Simulation summary

When calcite CaCO3 (R-3c) is calculated with BLYP, the ε<sub>inf</sub> is 2.68. In experiments on it, the electronic permittivity is 2.17 (along c, infrared reflectance). When C15 YIr2 (Fd-3m) is calculated with PBE+D3, the volume is 18 Å^3/atom. Experimentally, YIr2 (Fd-3m) has a volume of 17.58 Å³/atom (diffraction). We ran r²SCAN0 on BaCuSeF (P4/nmm, tetragonal) and found that its theoretical bandgap energy is 3.5 eV. Measurements on BaCuSeF (P4/nmm) find a band gap of 3.0 eV (P4/nmm, 298 K, bulk, undoped). We ran revPBE on cubic Laves phase HoRh<sub>2</sub> and found that its volume is 18 Å^3/atom. In the lab, it shows a volume of 17.06 Å³/atom (diffraction).